First-principles data

(001)-oriented tetragonal AgTc2Zr3 surface (P4/mmm) by r²SCAN → adsorption energy of F by r2SCAN -2.595 eV
tetragonal CaGa4Mg2 (I4/mmm) by r²SCAN → density 4.37 g/cm³, energy above competing phases 101 meV/atom, cohesive energy 2.67 eV/atom, states at Fermi level 0.46 per eV per atom
rhombohedral Gd3InO6 (R-3) by r2SCAN+rVV10 → bulk modulus 151 GPa
pyrite-type ZnSe2 (Pa-3) by r2SCAN+rVV10 → shear modulus 33 GPa, Young's modulus 86 GPa
monoclinic Ge8O32PdZr7 (C2) by r²SCAN → bulk modulus 211 GPa
cubic Ba2LuO6Sb (Fm-3m) by PBEsol ΔSCF, scaled to measurement → estimated energy of Ce³⁺'s lowest 4f-5d absorption 3.26 eV
rhombohedral LaO2Rb (R-3m) by r²SCAN → binding energy of a hydrogen-like donor 56.37 meV, orbital radius of a hydrogen-like donor 7.3 Å, static permittivity that screens a point charge 17.9
tetragonal distrontium rhodate (I41/acd) by r2SCAN, for its lowest face → surface energy 0.67 J/m², work function 2.89 eV
(111)-oriented cubic CoNi3Si8 surface (Pm-3m) by RPBE → adsorption energy of H by RPBE 0.08 eV
HoPt8 (I4/mmm) by r²SCAN → volume 16.0 Å³/atom
triclinic Al7InLa7O24Ti (P1) by r2SCANh → calculated band gap 2.46 eV
Zr2Ga (I4/mcm) by r²SCAN → mean surface energy of the equilibrium shape 1.817 J/m², flatness of the equilibrium shape 1.06, elongation of the equilibrium shape 1, sphericity of the equilibrium shape 0.97, formation energy of a 5 nm particle -0.243 eV per atom
(111)-oriented cubic InPd3 surface (Pm-3m) by r²SCAN → adsorption energy of H by r2SCAN -0.63 eV, adsorption energy of O by r2SCAN 1.45 eV, adsorption energy of H less that of O by r2SCAN -2.08 eV
FeIr (P-6m2) by r²SCAN → volume 13.2 Å³/atom
(010)-oriented orthorhombic Au2BiCa2 surface (Cmmm) by r2SCAN+rVV10 → work function 4.30 eV
orthorhombic BiInO4 (Cmmm) by r²SCAN → net moment 0.00 μB/atom